rocksalt titanium carbide, at p = 6 GPa
functional: GGA-PBEsol
remark: without LO-TO splitting
highest zone-center phonon: 563 cm-1

cubic lithium sulfide, at p = 5 GPa
functional: GGA-PBE
remark: without LO-TO splitting
highest zone-center phonon: 422 cm-1
measured: Li2S (Fm-3m) at ambient pressure: highest zone-centre phonon = 373 cm⁻¹ (powder, Raman spectroscopy)

MgAgSb (space group F-43m), at 3 GPa
functional: GGA-PBEsol
remark: without LO-TO splitting
highest zone-center phonon: 198 cm-1

LuCsS2 (space group R-3m)
functional: PET-OMAD-S (machine-learned potential)
remark: without LO-TO splitting
highest zone-center phonon: 256 cm-1

CuAu-ordered AlGaAs2 (space group P-4m2), +1.2% equibiaxial strain in (110)
functional: GGA-PBEsol
remark: without LO-TO splitting
highest zone-center phonon: 363 cm-1

AlTi3C (space group Pm-3m)
functional: GGA-PBEsol
remark: without LO-TO splitting
highest zone-center phonon: 709 cm-1

NaH (space group Fm-3m), at 6 GPa
functional: GGA-PBEsol
remark: without LO-TO splitting
highest zone-center phonon: 698 cm-1
measured: NaH (Fm-3m) at ambient pressure: highest zone-centre phonon = 500.3 cm⁻¹ (powder, zone-centre TO phonon)

zinc-blende GaAs (space group F-43m)
functional: PET-OMAD-S (machine-learned potential)
remark: without LO-TO splitting
highest zone-center phonon: 255 cm-1
measured: highest zone-centre phonon = 268.2 cm⁻¹ (far-infrared ellipsometry)